Computed values

compound; symmetry; case; experiment; functional; remark; calculated band gap [eV]
ruarsite (RuAsS); P21/c; -; optical gap = 1.2 eV (arsenopyrite type, 298 K, approximate, diffuse reflectance); HSE06 hybrid DFT; -; 1.6
Ta2GaSi; P63/mmc; no spin; -; r2SCAN meta-GGA; -; 0.0
bismuth niobium oxide (BiNb3O9); P21/m; -; -; r2SCANh; -; 3.3
nickel cobalt oxide (NiCoO3); R-3; -; -; r2SCAN meta-GGA; -; 0.0
1T-CrSe2; -; -; CrSe2 (1H (trigonal prismatic) monolayer, P63/mmc): band gap = 0.75 eV (monolayer, film, nanostructure, scanning tunneling spectroscopy); optB86b-vdW; -; 0.0
Pb11ZnSn4Te16; Cm; -; -; HSEsol; -; 0.3
Zn12Ge5O21(SO3); P1; -; -; r2SCANh; -; 2.8
CuHg2BS4; I-4; -; -; an optimally tuned hybrid with spin-orbit coupling; -; 1.3
Pr-Ni-Al-Bi compound Pr7Ni8AlBi8; F-43m; -; -; HSE06 hybrid DFT; 4f levels left out; 0.0
MgGa2GeN4; I-42m; -; -; DD-RSH-CAM with spin-orbit coupling; -; 3.9
half-Heusler TiPtSn; -; start: r²SCAN; -; GW (G0W0 from r2SCAN); -; 1.0
B2 MgO; -; -; MgO (Fm-3m): band gap = 7.8 eV (direct); DD-RSH-CAM; -; 5.7
La8RuV7O32; P1; -; -; HSE06 hybrid DFT; -; 2.1
Ba4H6O; P63mc; -; -; HSE06 hybrid DFT; -; 3.8
magnesium mercury cadmium selenide (MgHg2CdSe4); I-42m; -; -; HSE06 hybrid DFT; -; 1.1
Hg2TeBr3; P21/c; -; band gap = 2.03 eV (optical absorption edge); HSE06 hybrid DFT; -; 2.7